Calculated properties

HSE06 predicts that Hg2BeTe3 [No. 36] has a calculated least direct gap of 1.16 eV. r2SCAN gives Sc2AlH2 [No. 139] a volume of 13.3 Å³ per atom. r2SCAN gives YScSb [No. 129] a density of 5.51 g/cm³, an energy above competing phases of -49 meV/atom, a cohesive energy of 4.58 eV/atom and a states at Fermi level of 0.63 per eV per atom. r2SCAN predicts that the (112) surface of Cu2HgSnTe4 [I-42m] has a surface energy of 0.33 J/m². r2SCAN gives Zr3SiC [No. 63] a net moment of 0.00 μB per atom. r²SCAN+rVV10 predicts that the tetragonal pentatungsten trisilicide(111) surface has a surface energy of 2.92 J/m². r²SCANh gives PbGa24Si7C8N24 [Cm] an energy of formation of -0.53 eV per atom. r2SCAN predicts that Ta3B4 [No. 71] has a volume of 10.3 Å³ per atom. Experiment gives Ta3B4 (Immm) a volume of 10.30 Å³/atom (diffraction). r2SCAN gives the LaPdPb(10-10) surface [No. 189] a surface energy of 0.95 J/m². r²SCANh predicts that LuBi3Ta12O36 [Cm] has a net moment of 0.00 μB per atom. r²SCAN+rVV10 predicts that B-tantalum(V) oxide has a bulk modulus of 142 GPa. HSE06 predicts that Cu2MgSiSe2S2 [No. 5] has a calculated least direct gap of 2.48 eV, a density of 4.07 g/cm³ and an energy above competing phases of 8 meV/atom. r2SCAN gives hexagonal lithium zinc antimonide [No. 186] a bulk modulus of 51 GPa. B3LYP predicts that Y8CrV7O32 [No. 82] has a calculated band gap of 2.76 eV. r²SCAN+rVV10 predicts that InSiAs [No. 44] has a density of 4.80 g/cm³, an energy above competing phases of 93 meV/atom and a cohesive energy of 3.66 eV/atom. r2SCAN gives the TiNb2C2(10-1) surface [No. 15] a surface energy of 2.01 J/m². r²SCAN+rVV10 gives Ag24RhP7Te32 [P1] a calculated band gap of 0.25 eV. r2SCAN predicts that Ni3Ga [No. 194] has a shear modulus of 83 GPa and a Young's modulus of 219 GPa. r²SCAN+rVV10 gives magnesium metasilicate post-perovskite [No. 63] a volume of 8.1 Å³ per atom. In experiments on MgSiO3 (Pbca), the volume is 10.41 Å³/atom (diffraction). r²SCAN+rVV10 predicts that the SrNd2Se4(100) surface [No. 122] (terminated at a different atomic plane) has a surface energy of 0.85 J/m². r2SCAN predicts that HfSiS [No. 129] has a volume of 16.6 Å³ per atom. Experiment gives it a volume of 16.52 Å³/atom (diffraction). r2SCAN predicts that the Ag4AuZn4(301) surface [No. 139] (remark: on (301), O next to Zn, H to Ag, Au and Zn) has an energy of H2O's fragments side by side in r2SCAN of -0.11 eV. r2SCAN gives the (10-10) surface of wurtzite MgS [P63mc] a surface energy of 0.64 J/m². r2SCAN predicts that VCo [Pm-3m] has a volume of 12.1 Å³ per atom. r²SCAN+U predicts that BT4 (BaTi4O9) [No. 59] has a volume of 12.5 Å³ per atom. r²SCAN+rVV10, with faces that a learned potential relaxed and DFT didn't gives thallium antimony ditelluride (TlSbTe2) [No. 166] (face: (0 0 1)) a formation energy of a 5 nm particle, from slabs that a learned potential relaxed and DFT didn't of -0.150 eV per atom. HSE06 predicts that Ba3In2(AsO4)4 [No. 14] has an energy of formation of -1.96 eV per atom. HSE06 gives sodium stannite (Na2SnO2) [No. 2] a calculated least direct gap of 2.26 eV. r2SCAN predicts that Co4Zn [No. 87] has an energy of formation of 0.04 eV per atom. r²SCAN+rVV10 predicts that the stannite CZGS(001) surface [No. 121] has an ionization potential of 4.95 eV. r²SCANh gives HfTe7Se8O32 [No. 1] a net moment of 0.00 μB per atom. HSEsol predicts that LiCuIn2Te4 [No. 82] has a volume of 30.6 Å³ per atom.